Crystal  Space group  System  Method  Result  experiment
C15 TaCr2  -  Mg(Ta) defect, 1 in every 8 substituted  r²SCAN  lattice constant a 6.887 Å; mean distance from the doped site to its 16 nearest neighbours 2.875 Å; change in volume per atom -0.268 %  -
LiYMo3O8  P3m1  -  r²SCAN  lattice constant a 5.775 Å; lattice constant c 5.183 Å  a = 5.781, c = 5.153 Å (hexagonal layered Mo3O8 type, powder XRD)
Mn2Fe5  P-1  -  r²SCAN  lattice constant a 4.826 Å; lattice constant b 5.884 Å; lattice constant c 6.644 Å; density 7.258 g/cm³; mean distance to the nearest neighbour 2.476 Å; shortest distance between two atoms 2.409 Å  -
BaFeAl3  Pm-3m  Mn(Fe) defect, 1 in every 7 substituted  r²SCAN  lattice constant a 4.696 Å; mean distance from the doped site to its 6 nearest neighbours 2.365 Å; change in volume per atom 0.654 %  -
Ta3B2  P4/mbm  P(B) defect, 1 in every 12 substituted  r²SCAN  lattice constant a 6.220 Å; lattice constant c 3.308 Å; mean distance from the doped site to its nearest neighbour 2.093 Å; change in volume per atom 1.578 %  -
cubic barium silicide  -  Er(Ba) defect, 1 in every 8 substituted  GGA-PBEsol  lattice constant a 6.611 Å; mean distance from the doped site to its 8 nearest neighbours 3.222 Å; change in volume per atom -2.354 %  -
Cd2OS  Cm  -  HSE  lattice constant a 12.85 Å; lattice constant b 3.880 Å; lattice constant c 6.634 Å; density 5.593 g/cm³; mean distance to the nearest neighbour 2.281 Å; β of the conventional cell 101.6 °  -
Hf3TiO8  P-43m  N substituting for O (3-fold site), 1 in 16  r²SCAN  lattice constant a 5.048 Å; mean distance from the doped site to its 3 nearest neighbours 2.114 Å; change in volume per atom 1.150 %  -
ScZrSi  P4/nmm  -  r²SCAN  lattice constant a 4.060 Å; lattice constant c 7.463 Å  -
Cd3SSeTe  Imm2  -  r²SCAN  lattice constant a 4.397 Å; lattice constant b 4.398 Å; lattice constant c 18.41 Å; density 5.373 g/cm³; mean distance to the nearest neighbour 2.647 Å; shortest distance between two atoms 2.580 Å  -
Y2RhSi3  P63/mmc  Lu substituting for Y (next to 12 Si), 1 in 8  r²SCAN  lattice constant a 8.132 Å; lattice constant c 7.916 Å; mean distance from the doped site to its 12 nearest neighbours 3.062 Å; change in volume per atom -0.794 %  -
CsLiTlBi  R3m  -  r²SCAN  lattice constant a 4.929 Å; lattice constant c 21.58 Å  -